First-principles data

Compound  Space group  Case  Method  Remark  Result  observed
orthorhombic Ba2Y3Ge4  Pnma  (100)-oriented surface  r²SCAN  -  surface energy σ 0.76 J/m2  -
orthorhombic GeSiSb2As2  Pbam  -  r²SCAN  -  rigidity modulus 14 GPa; elastic modulus (E) 34 GPa  -
monoclinic Ga15PbSnSb15  Cm  (010)-oriented surface  r²SCAN  -  surface energy σ 0.56 J/m2  -
monoclinic Li8Ba3Ca3Si4N12  C2  -  an estimate of Ce³⁺'s light (PBEsol ΔSCF and a learned potential's force constants, scaled to measurement)  -  estimated Eem (Ce³⁺, 5d→4f) 1.98 eV  -
CaYGe2  C2/m  -  r²SCAN  -  atomic volume 23.8 Å^3/atom  -
triclinic Cs3Li2CuTe3  P-1  -  r²SCAN+rVV10  -  bulk modulus 20 GPa  -
Mg2Hf5O12  P1  -  r²SCAN  -  rigidity modulus 87 GPa; elastic modulus (E) 227 GPa  -
tetragonal NbMoSi4  P4/mmm  (110)-oriented surface, slab: large  RPBE  -  H adsorption energy (RPBE) -0.15 eV; S adsorption energy (RPBE) -1.99 eV; DFT-RPBE ΔΔE_ads(H − S) 1.85 eV  -
Zr5Hg4C2N2  R-3m  (0001) surface  r²SCAN  on (0001), next to Hg  r2SCAN E_act for surface dissociation of H2 (gas-phase initial state) 1.59 eV; r2SCAN dissociative adsorption energy of H2 (adjacent fragments) 1.16 eV; r2SCAN saddle-point energy for H2 dissociation 1.59 eV  -
NaHf2Nb2Ge2O  P4/nmm  (001) surface  GGA-PBEsol  -  vacuum work function 1.73 eV  -
tetragonal Ni7Si  P4/mmm  -  r²SCAN  -  ΔEf -0.20 eV/atom  -
cubic Ba3Ru4Sn13  Pm-3n  -  r²SCAN  -  atomic volume 25.3 Å^3/atom  -
orthorhombic Co3Mn2O8  Imm2  -  r²SCAN+U  -  bulk modulus 164 GPa  -
X1-La2SiO5  -  -  HSE06, of the electrons alone, at long wavelengths  -  birefringence magnitude 0.036; refractive index n 1.851  refractive index = 1.875 (at 589 nm, greatest principal value)
monoclinic Ca3Gd9Al13Si7O44N4  C2  -  r²SCAN  the magnetic order is undecided  largest local moment 6.89 Bohr magnetons; Js 0.09 T; min(E_non-FM) − EFM -1 meV per magnetic atom  -
Mg7O6F2  P-3m1  -  r²SCAN  -  magnetization M 0.00 μB per atom  -
rhombohedral KHgF3  R3c  -  r²SCAN  -  atomic volume 17.4 Å^3/atom  KHgF3 (Cmmm): volume = 17.15 Å³/atom (diffraction)
orthorhombic CuBe2P2N5  Cmc2_1  -  r²SCAN+rVV10  -  magnetization M 0.00 μB per atom  -
orthorhombic CaTaSbO6  Pna2_1  (010)-oriented surface  r²SCAN  -  ionization energy 6.86 eV  -
Hf3Pb2N2  P63/mmc  -  r²SCAN  -  theoretical density 12.48 g cm⁻³; cohesive energy Ec 5.92 eV/atom; N(EF) 0.681 per eV per atom  -
rhombohedral Sc5Hf2Ta3Os10  R-3m  -  r²SCAN  -  rigidity modulus 124 GPa; elastic modulus (E) 317 GPa  -
tetragonal ThOs2P2  I4/mmm  -  r²SCAN+rVV10  -  atomic volume 17.2 Å^3/atom  -
orthorhombic LiMgAl4V6O16  C222_1  -  r²SCAN  -  largest local moment 1.79 Bohr magnetons; Js 0.00 T; min(E_non-FM) − EFM -65 meV per magnetic atom  -
triclinic Zn16GaGe15N32  P1  -  r²SCAN  -  atomic volume 11.4 Å^3/atom  -